Calculated properties

When wurtzite mercury sulfide is calculated with PET-OMat-S (machine-learned potential), the bulk modulus B is 50 GPa. Experiment gives HgS (cinnabar) a bulk modulus of 19.4 GPa (isothermal, powder XRD).
We ran PBEsol on UPtSb (P63/mmc, no. 194) and found that its bulk modulus B is 147 GPa.
We ran r²SCAN on lanthanum vanadate (I41/a, no. 88) and found that its bulk modulus B is 135 GPa. Experimentally, LaVO4 (P21/c) has a bulk modulus of 99 GPa (equation of state).
We ran EAM (force field) on CoAg5Al (I4mm, no. 107) and found that its bulk modulus B is 111 GPa.
When ZnAlSbSe (R3m, no. 160) (using the CdAlSbSe cell parameters) is calculated with PBEsol (remark: doubtful: a control may not isolate what it is meant to, or may not be quite as described), the bulk modulus B is 35 GPa.
When ordered Hg0.25Zn0.75Te (I-42m, no. 121) is calculated with PET-OMAD-S+D3(BJ) (machine-learned potential), the bulk modulus B is 51 GPa.
When Be3HgS4 (P-43m) is calculated with r²SCAN, the bulk modulus B is 86 GPa.
We ran GFN1-xTB (tight binding) on In4NP2As (Pm, no. 6) and found that its bulk modulus B is 62 GPa.
We ran SevenNet-l3i5 (machine-learned potential) on Mo2CoAl3 (R-3m) and found that its bulk modulus B is 230 GPa.
When Ti6PtAl2 (P-62m) is calculated with MACE-MPA-0 (machine-learned potential), the bulk modulus B is 134 GPa.
When ordered Ba0.5Ca0.5Cu2O3 (Pmm2, no. 25) is calculated with MACE-MPA-0 (machine-learned potential), the bulk modulus B is 69 GPa.
We ran PET-OMat-S (machine-learned potential) on Sr2AgBi (Pm-3m, no. 221) and found that its bulk modulus B is 29 GPa.
When ZrTaHf6 (Amm2, no. 38) is calculated with r²SCAN, the bulk modulus B is 112 GPa.
We ran SevenNet-0 (machine-learned potential) on Ta2Ru3IrCo2 (Pmm2, no. 25) and found that its bulk modulus B is 250 GPa.
We ran PBEsol on LiNbIrAl (F-43m, no. 216) and found that its bulk modulus B is 181 GPa.
When Co2Ir3NiAl6 (Pm, no. 6) is calculated with PET-OMat-S (machine-learned potential), the bulk modulus B is 194 GPa.